## CoNiCu4Al4 (space group Cm), at 4.5 GPa
CHGNet 0.3.0 (machine-learned potential) results
volume: 12.8 A^3/atom

## As2 Bi1 In4 (space group P1)
DFT (PBEsol) results
volume: 27.9 A^3/atom

## C6H3Cl3 (space group C2/c)
HSE06+D3 results
volume: 15.2 A^3/atom

## body-centered cubic Sn
MS2 results
volume: 25.7 A^3/atom
lab value: Sn (I41/amd): volume 27.06 Å³/atom (298 K, diffraction)

## Ge13SiC2 (space group Cm), -3% uniaxial strain along [001]
DFT (PBEsol) results
volume: 19.1 A^3/atom

## IrCo2Ni (space group I4/mmm)
r2SCAN meta-GGA results
remark: doubtful: a missing or small moment may come from starting with too little spin, or none
volume: 11.2 A^3/atom

## Hf1 Pt2 S8 Sn1 (space group C2/c)
DFT (PBEsol) results
volume: 21.0 A^3/atom

## La2 P1 Pt8 (space group Amm2), +1.6% axial strain in the [100] direction
r2SCAN meta-GGA results
volume: 18.7 A^3/atom

## Mo2ReS4Se2 (space group Cm), +0.75% biaxial strain in the (001) plane
r2SCAN+D3(BJ) results
volume: 19.0 A^3/atom

## Ag2 Ge1 Ni1 Se4 (space group I-4), alternating spin-up and spin-down (110) planes
DFT (PBEsol) results
volume: 22.9 A^3/atom

## PdSe2 (space group P63/mmc)
optPBE-vdW results
volume: 21.9 A^3/atom
lab value: PdSe2 (Pbca): volume 21.20 Å³/atom (diffraction)

## Ag1 Lu1 S2 (space group I41md), under 6 GPa pressure
r2SCAN meta-GGA results
volume: 19.5 A^3/atom